First-principles data

Formula  Symmetry  Case  Theory  Remark  Phonon-induced electrical resistivity parallel to the basal plane at 300 K [μΩ-cm]  Phonon-limited resistivity along the c axis at 300 K [μΩ-cm]  Electron-phonon coupling constant λ  Electronic mean free path ℓ at 300 K [nm]  experimental value
V2CGe  P63/mmc  -  r²SCAN  -  28.48  31.33  0.490  4.522  resistivity = 36 μΩ cm (300 K), resistivity = 21 μΩ cm (295 K)
NbTi2RuN4  P3m1  -  r²SCAN  doubtful  131.8  311.9  0.946  1.151  -
Ge2LaMgRh  I-4m2  -  r²SCAN  -  25.46  32.02  0.252  8.738  -
fcc Cu  -  -1% axial strain in the [001] direction  PBEsol  -  1.641  1.649  0.119  41.11  unstrained Cu (Fm-3m): electron–phonon coupling constant = 0.13 (average over Fermi surface); unstrained Cu (fcc, Fm-3m): resistivity = 1.69 μΩ cm, resistivity = 1.724 μΩ cm
LaSiZn  P-6m2  -  r²SCAN  -  55.92  124.2  0.689  3.140  -
Al3PdZr2  R-3m  -  r²SCAN  -  48.24  27.84  0.334  4.821  -
InMg2Ni3  R-3m  -  r²SCAN  -  28.73  13.15  0.243  8.270  -
YAgNiGe2  I-4m2  -  r²SCAN  -  21.70  11.73  0.341  8.409  -